Simulation summary

* LaGa2Al4 in Cmmm: DFT (LDA) volume 19 Å³/atom
* La2Pt4ZnAg3 in C222, -1% biaxial strain in the (100) plane: hybrid DFT (HSE06) volume 20 Å³/atom
* PtPdNi2Si2 in P4mm, +1.6% uniaxial strain along [001]: hybrid DFT (HSE06) volume 13 Å³/atom
* CrWPt2 in C2/m: DFT-PBEsol volume 14 Å³/atom
* zinc-blende cadmium selenide in F-43m, +1.5% uniaxial strain along [110]: PBE0 volume 29 Å³/atom [expt.: unstrained CdSe (P63mc): volume 28.05 Å³/atom (diffraction)]
* Ag4SnBi in F-43m: r2SCAN-L volume 22 Å³/atom
* Pd4Se in P-421c: SCAN+rVV10 volume 15 Å³/atom
* BaSr2ZrAl2O9 in P-3m1: DFT (r2SCAN) volume 12 Å³/atom
* AlIn2Se2O2 in C2/m: hybrid DFT (HSE06) volume 18 Å³/atom
* double perovskite strontium aluminum tantalate in Fm-3m, at 5 GPa: hybrid DFT (HSE06) volume 12 Å³/atom
* LiMnBr4 in I-4: DFT-PBEsol volume 30 Å³/atom
* Ti4SnGeAs2Te4 in I-42m, at 6 GPa: DFT (LDA) volume 18 Å³/atom